Calculated properties

Mo3MnN4 (P2/m); PBE; calculated electronic band gap 0.00 eV
tetragonal Ba$_2$ZrTiO$_6$ (#99), uniaxial [100] strain of +2%, laterally clamped; LDA; calculated electronic band gap 2.37 eV [observed: unstrained Ba2ZrTiO6 (alloy, Pm-3m): band gap 3.3 eV (diffuse reflectance)]